Computed values

compound; space group; case; functional; remark; result; measured
BaPdSnSi2; I4mm; -; LAK; -; calculated band gap 0.00 eV; -
CaCu2GeTe4; No. 121; -1.6% biaxial strain in the (100) plane; HSE03; -; average volume per atom 30.4 Å³/atom; -
NbSiAs; No. 129; -3% biaxial strain in the (110) plane, other dimensions held; PBEsol; -; electron-phonon resistivity at 300 K 28.6 micro-ohm cm; unstrained NbSiAs (P4/nmm): resistivity 410 μΩ cm (300 K)
ScBiSeTe2; No. 166; -; rVV10; -; lowest Γ-point phonon frequency excluding acoustic modes (imaginary reported as negative) 16.17 cm^-1; -
Ca2YS3; P-3m1; +3% uniaxial strain along [0001]; r2SCAN+D3(BJ); -; calculated band gap 0.00 eV; -
vanadium diantimonide (VSb2); No. 140; -; HSEsol; -; lowest Γ-point phonon frequency excluding acoustic modes (imaginary reported as negative) 121.4 cm^-1; -
LiSrAs; No. 194; -; PBEsol+D3(BJ); -; compression modulus 48 GPa; -
ZrHf2Pb3O9; No. 156; -; r2SCAN; -; average volume per atom 14.5 Å³/atom; -
HgBr2; P3m1; -; r2SCAN; -; calculated band gap 2.00 eV; HgBr2 (Cmc21): band gap 3.6 eV
Ti2Ge; No. 140; -; rev-vdW-DF2; without LO-TO splitting; highest Γ-point phonon frequency 341 cm^-1; -
NiBa2TeO6; No. 225; -; r2SCAN; "not the ground state; doubtful: two programs disagree under PBEsol"; "⟨dNN⟩ 2.143 Å; ⟨dNN⟩ (Ni site, 4-fold coordination) 2.116 Å"; -
WNbTaC2; No. 10; -; PBEsol; -; "polycrystalline P-wave velocity 6.177 km/s; isotropic aggregate VS 3.370 km/s; Debye characteristic temperature from elastic data 486.6 K"; -